Computed values

Crystal, Symmetry, Case, measured, Method, Result
GeSi₂N₄, P2₁/m, at a pressure of 15 GPa, -, DFT (PBEsol), longest distance from N to its first shell of neighbours 1.816 Å; change in volume -5.820 %
Pd₃GaBiS₂, R3̄m, -, -, SevenNet-l3i5 (machine-learned potential), formation energy -0.34 eV/atom
Pt2GeSi, Pmma, -1.5% biaxial strain in the (001) plane, -, DFT (PBE), calculated band gap 0.00 eV
InAlNSb, P3m1, -, -, PBE+D3(BJ), lowest optical phonon at the zone centre (negative if imaginary) 60.21 cm⁻¹
nickel monoxide, R3̄m, "(0001) biaxial strain, ε = +1.5%", unstrained NiO (Fm-3m): volume = 9.11 Å³/atom (diffraction), PET-OMat-S (machine-learned potential), volume 9.6 Å³/atom
ZrSi₄C₄Sn, Imm2, -, -, DFT (PBE), density 4.621 g/cm³; mean distance to the nearest neighbour 2.059 Å; lattice constant a 3.075 Å; lattice constant b 17.98 Å; lattice constant c 4.815 Å; mean distance from the Zr site to its 2 nearest neighbours 2.664 Å
TaWC₂, C2/m, -, -, r2SCAN meta-GGA, formation energy -0.23 eV/atom
α-tin(II) selenide, -, -, "bulk modulus = 31.1 GPa (alpha-SnSe, GeS type, orthorhombic Pnma, synchrotron powder XRD in DAC)", rev-vdW-DF2, bulk modulus 30 GPa